* tetragonal IrIn6 in #123, +3% (110) biaxial strain, out-of-plane dimension fixed: r2SCAN+SOC density of states N(E) averaged over approximately E_F ± 0.2 eV 0.484 states/eV per atom
* cubic K2NaZnF6 in #225: DFT-PBEsol (remark: doubtful: two programs disagree under PBEsol) lowest ω_opt(Γ) (< 0 if imaginary) -37.87 cm-1
* orthorhombic AgRhSnS4 in #74: DFT-PBEsol lowest ω_opt(Γ) (< 0 if imaginary) 72.62 cm-1
* tetragonal Pd2CuGa in #123: DFT-PBEsol (remark: without LO-TO splitting) maximum zone-center phonon frequency (no LO-TO splitting) 232 cm-1
* orthorhombic ordered In0.75Al0.25Sb in #38: revPBE0 calculated E_g^dir 1.364 eV
* monoclinic SbInSe2 in #8: DFT (r2SCAN) mean distance d_avg of the 6 nearest atoms from the Sb site 2.907 Å
* trigonal Ga4N3As in #156, under biaxial strain of -1.5% in the (10-10) plane: DFT-PBEsol (remark: doubtful) elastic strain energy 4.405 meV atom⁻¹
* rhombohedral VW4 in #166: BLYP density of states N(E) averaged over approximately E_F ± 0.2 eV 0.450 states/eV per atom
* elpasolite-type Cs2NaAlF6, under biaxial strain of -1% in the (001) plane: PET-OMat-S (machine-learned potential) volume 16.6 Å^3/atom [observed: unstrained Cs2NaAlF6 (R-3m): volume = 16.46 Å³/atom (diffraction)]
* tetragonal CaScTaAu2 in #119: OFR2 density of states N(E) averaged over approximately E_F ± 0.2 eV 1.030 states/eV per atom
* hexagonal Ba2Ga3Si in #191, -3% (11-20) biaxial strain, out-of-plane dimension fixed: HISS calculated energy band gap 0.00 eV
* monoclinic Pb2CdO2I2 in #12: evGW0@r2SCAN calculated E_g^dir 3.285 eV
* rhombohedral Zr2BiSb in #160, uniaxial [0001] strain of -0.75%: DFT (r2SCAN) average lateral strain 0.332 %
* Hf2Co in I4/mcm: BEEF-vdW (remark: without LO-TO splitting) maximum zone-center phonon frequency (no LO-TO splitting) 218 cm-1
* LuInGa2N4 in P3m1: DFT (r2SCAN) volume 13.7 Å^3/atom
* tetragonal GdCuOSe in #129, uniaxial [100] strain of +2.25%: AM05+U magnetization M 1.75 μ_B/atom